First-principles data

formula, space group, system, theory, remark, result, experiment
EuAl4, "I4/mmm, #139", -, r2SCAN+rVV10, doubtful, density of states within about 0.2 eV of the Fermi level 0.330 states/eV per atom; spin polarisation near the Fermi level 31.24 %, -
D022 TaPd3, -, -, PW91, -, density of states within about 0.2 eV of the Fermi level 0.365 states/eV per atom; mean Fermi velocity 5.348 10⁵ m/s, -
FeSi-type PtGa, -, -, r2SCAN meta-GGA, -, density of states within about 0.2 eV of the Fermi level 0.213 states/eV per atom; melting point 1077 K, melting point = 1104 °C
NiFe, "P2/m, #10", +2.25% [100]/[010] shear strain, GGA-PBE, -, density of states within about 0.2 eV of the Fermi level 0.817 states/eV per atom; spin polarisation near the Fermi level -60.07 %; largest spin moment on one atom 2.651 μB; energy relative to the unstrained cell 1.614 meV/atom; shear stress 1.988 GPa, "unstrained Fe0.5Ni0.5 (alloy, Fm-3m): ordered moment = 2.6 μB (for Fe, neutron diffraction and magnetometry)"
TiAgAl2, P4/mmm, at 1.5 GPa, revPBE, -, density of states within about 0.2 eV of the Fermi level 0.490 states/eV per atom; mean Fermi velocity 4.523 10⁵ m/s, -
FeNiCl4, Cmmm, -, optB88-vdW, -, density of states within about 0.2 eV of the Fermi level 0.772 states/eV per atom; spin polarisation near the Fermi level -55.56 %; largest spin moment on one atom 3.411 μB, -
TiVMoN3, "P3m1, #156", pressurized to 6 GPa, GGA-PBE, -, density of states within about 0.2 eV of the Fermi level 0.492 states/eV per atom, -
HfTi3Si4, Pmmm, +2.25% shear strain between [001] and [100], PW91, -, density of states within about 0.2 eV of the Fermi level 0.553 states/eV per atom, -
La2Sc2SnSi, "I4mm, #107", -, GGA-PBE, -, density of states within about 0.2 eV of the Fermi level 1.351 states/eV per atom, -
TiFePb, "P-62m, #189", pressurized to 2 GPa, DFT-LDA, -, density of states within about 0.2 eV of the Fermi level 0.943 states/eV per atom; spin polarisation near the Fermi level -45.23 %; largest spin moment on one atom 1.929 μB, -
Li2CuAlAs2, "R3m, #160", -, GGA-PBE, -, density of states within about 0.2 eV of the Fermi level 0.060 states/eV per atom, -
AuGaTe2, P3m1, -, GGA-PBE, -, density of states within about 0.2 eV of the Fermi level 0.321 states/eV per atom; mean Fermi velocity 3.353 10⁵ m/s, -
Bh CoPt, "P-6m2, #187", pressurized to 8 GPa, GGA-PBEsol, -, density of states within about 0.2 eV of the Fermi level 0.958 states/eV per atom; mean Fermi velocity 3.758 10⁵ m/s; spin polarisation near the Fermi level -63.11 %; largest spin moment on one atom 1.861 μB, "CoPt (P4/mmm) at ambient pressure: ordered moment = 1.7 μB (powder, for Co, neutron diffraction)"
Sn, Pm-3m, -, WC, -, density of states within about 0.2 eV of the Fermi level 0.557 states/eV per atom; mean Fermi velocity 13.31 10⁵ m/s, -
SbAlPAs, "P3m1, #156", -, GGA-PBE, -, density of states within about 0.2 eV of the Fermi level 0.181 states/eV per atom; mean Fermi velocity 4.261 10⁵ m/s, -
TaMo2S5Se, -, isolated sheet, optB88-vdW, -, density of states within about 0.2 eV of the Fermi level 0.323 states/eV per atom, -